At the PBEsol level, tetragonal In2AlGaP4 (#115) (2 + 2 superlattice) shows a V/N of 22.7 Å3/atom.
Experimentally, CuGaS2 (I-42d) has a volume of 18.75 Å³/atom (diffraction). At the PET-OMAD-S (machine-learned potential) level, chalcopyrite CuGaS2 (I-42d) shows a V/N of 18.3 Å3/atom.
As measured, AlSb (F-43m) has a shear modulus of 33 GPa (polycrystal, 298 K), a Young's modulus of 79.4 GPa (zincblende, isotropic polycrystal average), a C11 of 87.7 GPa (single crystal, 300 K), a C12 of 43 GPa, a C44 of 40.76 GPa (single crystal, 298 K) and a Poisson's ratio of 0.26 (polycrystal, 298 K). At the MS2 level, cubic AlSb shows a G_H of 32.51 GPa, a VRH Young's modulus of 82.07 GPa, an elastic modulus C11 of 87.83 GPa, an elastic modulus C12 of 42.47 GPa, an elastic modulus C44 of 41.37 GPa and a ν_VRH of 0.263.
At the PBE level, tetragonal GaBIn2P4 (#115) (2 + 2 superlattice) shows a hole effective mass m_h* harmonically averaged over directions of 0.168 m_e.
At the rev-vdW-DF2 level, monoclinic SnGe3TeSe2S (#6) (2 + 2 superlattice) shows a ρ of 5.390 g cm⁻³, a mean nearest-neighbour distance of 2.602 angstrom, a length of lattice vector a of 4.532 angstrom, a b of 3.971 angstrom, a c of 22.40 angstrom and an angle β between the conventional lattice vectors a and c of 90.19 °.
At the r2SCAN level, rhombohedral K2SeBr3Cl3 (#160) (1 + 1 superlattice) shows a hole effective mass m_h* harmonically averaged over directions of 1.897 m_e.
According to PBE, Mg2AuAgZn2 (P-6m2) has a mean density of states in a window of roughly ±0.4 eV centred on E_F of 0.278 states/eV per atom.
At the MACE-MPA-0 (machine-learned potential) level, WMoCo3Ni3 (P-6m2) (1 + 1 superlattice) shows a K_0 of 244 GPa.